DFT-r2SCAN run on ordered Cd0.25Hg0.75Te (P-43m, cubic) finished: average volume per atom = 36 Å³ per atom
DFT-PBEsol run on W2Mo (Fmmm, orthorhombic) finished: average volume per atom = 16 Å³ per atom
DFT (LDA) run on ferroselite (FeSe2) finished: average volume per atom = 16 Å³ per atom [experiment: volume = 16.48 Å³/atom (50 K, diffraction)]
DFT-PBEsol run on Zn3Ag (Imm2, orthorhombic) finished: average volume per atom = 15 Å³ per atom
DFT-PBEsol run on CoIr3Ga12 (Amm2, orthorhombic) finished: average volume per atom = 17 Å³ per atom
DFT-PBE run on Sn2PbCdZnSe5 (Cm, monoclinic) finished: average volume per atom = 27 Å³ per atom
DFT (LDA) run on Pb3ZrSn2O9 (Amm2, orthorhombic) finished: average volume per atom = 14 Å³ per atom
DFT-r2SCAN run on ordered In0.375Ga0.625As (Cm, monoclinic) finished: average volume per atom = 25 Å³ per atom